First-principles data

crystal  symmetry  system  theory  result  expt.
rock-salt ScS  Fm-3m  at 8 GPa  PBEsol  lattice parameter a 5.039 angstrom; crystal density 3.998 g/cc; mean distance to the closest neighbouring atom 2.520 angstrom; shortest S–neighbor distance in the first coordination shell 2.520 angstrom; maximum first-shell S–neighbour separation r_max 2.520 angstrom; relative change in volume ΔV/V_0 -6.122 %  ScS (Fm-3m) at ambient pressure: density 3.59 g/cm³ (pycnometry); ScS (NaCl type, Fm-3m) at ambient pressure: a = 5.19 Å (298 K)
trigonal AlTaN2  P3m1  -  PBEsol  lattice parameter a 3.115 angstrom; unit-cell parameter c 5.604 angstrom; crystal density 8.317 g/cc; mean distance to the closest neighbouring atom 1.940 angstrom  -
body-centered cubic Na  -  -  PBEsol  lattice parameter a 4.172 angstrom; crystal density 1.051 g/cc; mean distance to the closest neighbouring atom 3.613 angstrom  a = 4.225 Å (bcc, at low temperature), density 0.971 g/cm³ (cubic, 298 K)
Sr  Im-3m  -  PBEsol  lattice parameter a 4.672 angstrom; crystal density 2.854 g/cc; mean distance to the closest neighbouring atom 4.046 angstrom; average bond length from Sr to its 8 closest atoms 4.046 angstrom  a = 4.85 Å (γ, cI2), density 2.52 g/cm³ (γ, bcc, high-temperature phase, actual measurement temperature unclear)
cubic ZnS  -  at 4.5 GPa  PBEsol  lattice parameter a 5.269 angstrom; crystal density 4.424 g/cc; mean distance to the closest neighbouring atom 2.282 angstrom; shortest S–neighbor distance in the first coordination shell 2.282 angstrom; maximum first-shell S–neighbour separation r_max 2.282 angstrom; relative change in volume ΔV/V_0 -4.941 %  ZnS (α, cubic, F-43m) at ambient pressure: density 4.09 g/cm³ (293 K); ZnS (β, F-43m) at ambient pressure: a = 5.409 Å (300 K)
scheelite-type MoSrO4  I4_1/a  -  PBEsol  lattice parameter a 5.390 angstrom; unit-cell parameter c 11.91 angstrom; crystal density 4.754 g/cc; mean distance to the closest neighbouring atom 1.908 angstrom  a = 5.403, c = 12.041 Å (powder XRD), density 4.662 g/cm³ (298 K)
B2 IrY  -  -  PBEsol  lattice parameter a 3.384 angstrom; crystal density 12.05 g/cc; mean distance to the closest neighbouring atom 2.931 angstrom  a = 3.4 Å
α-MoB2  -  at 15 GPa  PBEsol  lattice parameter a 2.983 angstrom; unit-cell parameter c 3.222 angstrom; crystal density 7.864 g/cc; mean distance to the closest neighbouring atom 1.934 angstrom; shortest Mo–neighbor distance in the first coordination shell 2.358 angstrom; maximum first-shell Mo–neighbour separation r_max 2.358 angstrom  MoB2 (C32, P6/mmm) at ambient pressure: a = 3.05, c = 3.11 Å; MoB2 (hexagonal, P6/mmm) at ambient pressure: density 7.8 g/cm³
L10 AuCu  P4/mmm  +1% biaxial strain in the (001) plane  PBEsol  lattice parameter a 2.869 angstrom; unit-cell parameter c 3.466 angstrom; crystal density 15.16 g/cc; mean distance to the closest neighbouring atom 2.668 angstrom; shortest Au–neighbor distance in the first coordination shell 2.668 angstrom; maximum first-shell Au–neighbour separation r_max 2.869 angstrom  unstrained AuCu (tetra-auricupride, P4/mmm): density 15.03 g/cm³; unstrained AuCu (P4/mmm): a = 2.8, c = 3.67 Å (X-ray diffraction)
tetragonal Al4Sr  I4/mmm  -  PBEsol  lattice parameter a 4.410 angstrom; unit-cell parameter c 11.19 angstrom; crystal density 2.984 g/cc; mean distance to the closest neighbouring atom 2.779 angstrom  a = 4.45, c = 11.187 Å (single crystal, single-crystal X-ray diffraction), density 2.948 g/cm³ (X-ray density)
Na2Te  Fm-3m  at 2 GPa  PBEsol  lattice parameter a 7.057 angstrom; crystal density 3.281 g/cc; mean distance to the closest neighbouring atom 3.056 angstrom; shortest Te–neighbor distance in the first coordination shell 3.056 angstrom; maximum first-shell Te–neighbour separation r_max 3.056 angstrom; relative change in volume ΔV/V_0 -7.961 %  Na2Te (Fm-3m) at ambient pressure: density 2.9 g/cm³; Na2Te (antifluorite, Fm-3m) at ambient pressure: a = 7.329 Å
Pd  Fm-3m  at 20 GPa  PBEsol  lattice parameter a 3.774 angstrom; crystal density 13.15 g/cc; mean distance to the closest neighbouring atom 2.669 angstrom; shortest Pd–neighbor distance in the first coordination shell 2.669 angstrom; maximum first-shell Pd–neighbour separation r_max 2.669 angstrom; relative change in volume ΔV/V_0 -7.599 %  Pd (cubic, Fm-3m) at ambient pressure: a = 3.89 Å, density 12 g/cm³ (293 K)
rhombohedral Ca2N  R-3m  -  r²SCAN  lattice parameter a 3.590 angstrom; unit-cell parameter c 19.31 angstrom; crystal density 2.176 g/cc; mean distance to the closest neighbouring atom 2.418 angstrom  a = 3.624, c = 19.1 Å (powder diffraction)
zinc-blende CdTe  F-43m  -  PBEsol  lattice parameter a 6.493 angstrom; crystal density 5.825 g/cc; mean distance to the closest neighbouring atom 2.811 angstrom; average bond length from Cd to its 4 closest atoms 2.811 angstrom  a = 6.477 Å (sphalerite, 298 K), density 5.85 g/cm³ (polycrystal, hot-pressed)
trigonal ordered Ge0.25Si0.75  P3m1  -  r²SCAN  lattice parameter a 3.865 angstrom; unit-cell parameter c 6.392 angstrom; crystal density 3.150 g/cc; mean distance to the closest neighbouring atom 2.369 angstrom; shortest Ge–neighbor distance in the first coordination shell 2.382 angstrom; maximum first-shell Ge–neighbour separation r_max 2.414 angstrom  -
hexagonal Lu  P6_3/mmc  -  PBEsol  lattice parameter a 3.447 angstrom; unit-cell parameter c 5.345 angstrom; crystal density 10.56 g/cc; mean distance to the closest neighbouring atom 3.332 angstrom  a = 3.5, c = 5.5 Å (hcp), density 9.843 g/cm³
tetragonal NaCsS  P4/nmm  at 0.5 GPa  PBEsol  lattice parameter a 4.711 angstrom; unit-cell parameter c 7.763 angstrom; crystal density 3.624 g/cc; mean distance to the closest neighbouring atom 3.037 angstrom; shortest Na–neighbor distance in the first coordination shell 2.808 angstrom; maximum first-shell Na–neighbour separation r_max 2.808 angstrom  NaCsS (P4/nmm) at ambient pressure: a = 4.821, c = 7.856 Å (diffraction)
tetragonal Pt2Si  -  +1.5% biaxial strain in the (001) plane  PBEsol  lattice parameter a 3.987 angstrom; unit-cell parameter c 5.841 angstrom; crystal density 14.96 g/cc; mean distance to the closest neighbouring atom 2.471 angstrom; shortest Pt–neighbor distance in the first coordination shell 2.471 angstrom; maximum first-shell Pt–neighbour separation r_max 2.920 angstrom  unstrained Pt2Si (I4/mmm): a = 3.933, c = 5.91 Å, density 16.268 g/cm³ (X-ray)
zinc-blende GaSb  F-43m  at 6 GPa  PBEsol  lattice parameter a 5.923 angstrom; crystal density 6.120 g/cc; mean distance to the closest neighbouring atom 2.565 angstrom; shortest Ga–neighbor distance in the first coordination shell 2.565 angstrom; maximum first-shell Ga–neighbour separation r_max 2.565 angstrom; relative change in volume ΔV/V_0 -8.765 %  GaSb (zincblende, F-43m) at ambient pressure: a = 6.096 Å (298 K), density 5.614 g/cm³
cubic BaF2  -  -2% biaxial strain in the (111) plane  PBEsol  lattice parameter a 6.122 angstrom; crystal density 5.081 g/cc; mean distance to the closest neighbouring atom 2.638 angstrom; shortest F–neighbor distance in the first coordination shell 2.638 angstrom; maximum first-shell F–neighbour separation r_max 2.689 angstrom; strain along the (111) plane normal 1.925 %  unstrained BaF2 (Fm-3m): density 4.89 g/cm³ (printed as specific gravity); unstrained BaF2 (cubic, Fm-3m): a = 6.2 Å (300 K)
tetragonal AlSc2N3  I4/mmm  -  PBEsol  lattice parameter a 3.095 angstrom; unit-cell parameter c 12.96 angstrom; crystal density 4.251 g/cc; mean distance to the closest neighbouring atom 2.092 angstrom  -
rock-salt HfN  Fm-3m  -  PBEsol  lattice parameter a 4.502 angstrom; crystal density 14.02 g/cc; mean distance to the closest neighbouring atom 2.251 angstrom; shortest N–neighbor distance in the first coordination shell 2.251 angstrom; maximum first-shell N–neighbour separation r_max 2.251 angstrom  a = 4.525 Å (rock-salt), density 13840 kg/m³
TiAl3-type Ga3Nb  -  -1.5% biaxial strain in the (001) plane  PBEsol  lattice parameter a 3.717 angstrom; unit-cell parameter c 8.732 angstrom; crystal density 8.317 g/cc; mean distance to the closest neighbouring atom 2.628 angstrom; shortest Nb–neighbor distance in the first coordination shell 2.628 angstrom; maximum first-shell Nb–neighbour separation r_max 2.867 angstrom  unstrained Ga3Nb (D022, I4/mmm): a = 3.79, c = 8.731 Å
Cu3Au-type SnPt3  -  at 9 GPa  PBEsol  lattice parameter a 3.959 angstrom; crystal density 18.83 g/cc; mean distance to the closest neighbouring atom 2.800 angstrom; shortest Sn–neighbor distance in the first coordination shell 2.800 angstrom; maximum first-shell Sn–neighbour separation r_max 2.800 angstrom; relative change in volume ΔV/V_0 -3.484 %  SnPt3 (ordered Cu3Au type, Pm-3m) at ambient pressure: a = 3.993 Å